Benchmark for PdC10N2H10Cl4 (C2/m)

Volume
- calculated, r2SCAN+rVV10: 11.25 Å³/atom
- expt.: 11.72 Å³/atom (298 K, diffraction)